First-principles data

Compound	Space group	Case	Method	Result	measured
rhombohedral In1 O6 Y3	R-3	-	HSE06	calculated band gap E_g 5.20 eV	Y1.5In0.5O3 (alloy, Ia-3): band gap 4.7 eV (film, UV-vis transmission)
LaCo2Al3	Cmcm	(120) surface	r²SCAN	work function Φ 3.66 eV	-
LiYZr15O30	P1	-	r²SCAN	magnetization M 0.00 μB/atom	-
(0001)-oriented trigonal ordered Mg₀.₅Cd₁.₅Sb₄SiBr₈ surface	P-3m1	-	r2SCAN+rVV10	surface energy σ 0.08 J/m²	-
rhombohedral Ag1 S2 Y1	R-3m	substitutional phosphorus impurity at the sulfur site	r2SCAN, against HSE06's band edges	donor CTL below the CB minimum 2.40 eV; acceptor level position above E_v 1.20 eV; deepest defect level measured from the nearest band edge 1.20 eV; defect emission peak energy 1.48 eV; classical capture barrier 1.11 eV	-
(111)-oriented tetragonal B1 Co1 Fe1 surface	P4/mbm	-	r²SCAN	surface energy σ 2.81 J/m²	-
monoclinic B8 F1 N1 Sc6	P2₁/m	-	r²SCAN	volume per atom 10.5 Å^3/atom	-
(01-12)-oriented rhombohedral As1 Co2 Ga2 Ge1 surface	R3m	non-spin-polarized	r²SCAN	surface energy σ 1.04 J/m²	-